First-principles data

When Be8C3MgN2 (space group P-3m1) is calculated with DFT-HSE06, the calculated electronic band gap is 2.55 eV.

When MgHfN2 (space group I41/amd) is calculated with DFT-HSE06, the calculated electronic band gap is 1.79 eV.

We ran DFT-HSE06 on Si5S2 (space group P-4m2) and found that its calculated electronic band gap is 0.90 eV.

In the lab, O8Ta2Zn3 (C2/c) shows a band gap of 4.5 eV (powder, UV-Vis diffuse reflectance). We ran DD-RSH-CAM with spin-orbit coupling on O8Ta2Zn3 (space group C2/c) and found that its calculated electronic band gap is 6.86 eV.

Measurements on MgMoO4 (C2/m) find an optical gap of 4.97 eV (the energy at which the edge's Urbach tails converge, from 100 to 500 K, by optical absorption, on a single crystal). We ran DFT-HSE06 on MgMoO4 (space group R-3) and found that its calculated electronic band gap is 5.27 eV.

When Ag8BiCs20Cu2Ta9Te40 (space group F222) is calculated with r²SCAN+rVV10, the calculated electronic band gap is 0.49 eV.

When ordered Cs1.5K0.5LiPO4 (space group P21/m) is calculated with DFT-HSE06, the calculated electronic band gap is 6.25 eV.

We ran DFT-HSE06 on CuO8ScW2 (space group C2/c) and found that its calculated electronic band gap is 1.86 eV.

When RbTaTeO6 (space group P4122) is calculated with DFT-HSE06, the calculated electronic band gap is 3.77 eV.

We ran DFT-HSE06 on In4Hf3O12 (space group P-1) and found that its calculated electronic band gap is 4.32 eV.

We ran r²SCAN+rVV10 on PbSe2Sr (space group I41/amd) and found that its calculated electronic band gap is 1.81 eV.

We ran G0W0 with spin-orbit coupling on NbO12WY5 (space group C2) and found that its calculated electronic band gap is 2.86 eV.

When AtCuIn31P31 (space group R3m) is calculated with DFT-HSE06, the calculated electronic band gap is 1.21 eV.

We ran DFT-r2SCAN on FeNiP (space group P4/nmm) and found that its calculated electronic band gap is 0.00 eV.

Experiment gives GdNbO4 (C2/c) an optical gap of 4.93 eV (from a fit that allows for excitons, at an unstated temperature, by diffuse reflectance, on a powder). We ran DFT-r2SCAN on GdNbO4 (space group I41/amd) and found that its calculated electronic band gap is 4.63 eV.

We ran DFT-HSE06 on Al4AuCu6Ga3O14 (space group R3) and found that its calculated electronic band gap is 2.88 eV.

When Al3C3Pr (space group P-6m2) is calculated with DFT-HSE06 (remark: 4f levels left out), the calculated electronic band gap is 0.55 eV.

When Co2F9I5IrP3 (space group C2) is calculated with DFT-r2SCAN, the calculated electronic band gap is 1.25 eV.

We ran DFT-HSE06 on RbLiO (space group Pnma) and found that its calculated electronic band gap is 3.28 eV.

We ran DFT-HSE06 on Sr2Ca4Bi2MgSiO6 (space group Cmcm) and found that its calculated electronic band gap is 1.75 eV.

When CsGe2Ir4LaSi2 (space group P4mm) is calculated with DFT-r2SCAN, the calculated electronic band gap is 0.00 eV.

Measurements on Y2O2S (P-3m1) find a band gap of 4.8 eV. When trigonal yttrium oxysulfide is calculated with GW (G₀W₀@r²SCAN), the calculated electronic band gap is 4.85 eV.

When Li2VF6 (space group P42/mnm) is calculated with DFT-HSE06, the calculated electronic band gap is 3.44 eV.

We ran DFT-HSE06 on SrWO4 (space group Cmc21) and found that its calculated electronic band gap is 3.75 eV.

Measurements on Gd2Ti2O5S2 (I4/mmm) find a band gap of 1.88 eV (powder, diffuse reflectance edge). We ran DFT-HSE06 on Gd2Ti2O5S2 (space group I4/mmm) and found that its calculated electronic band gap is 1.97 eV.

When CeLaO5Ti (space group P21/m) is calculated with DFT-r2SCAN, the calculated electronic band gap is 0.11 eV.

When FeGeMg3O6 (space group C2) is calculated with DFT-HSE06, the calculated electronic band gap is 3.05 eV.

We ran DFT-HSE06 on Ru4Si6Th (space group I-42m) and found that its calculated electronic band gap is 0.36 eV.

We ran r²SCAN+rVV10 on PbLa3Sb4Se4S8 (space group Pm) and found that its calculated electronic band gap is 0.00 eV.

We ran DFT-HSE06 on In3Ir2Rh4S4Sb (space group P2) and found that its calculated electronic band gap is 0.32 eV.

We ran HSE06+D3 on AlAs2La (space group I-42d) and found that its calculated electronic band gap is 0.00 eV.

We ran r²SCANh on MgHg3Se4 (space group P-43m) and found that its calculated electronic band gap is 0.76 eV.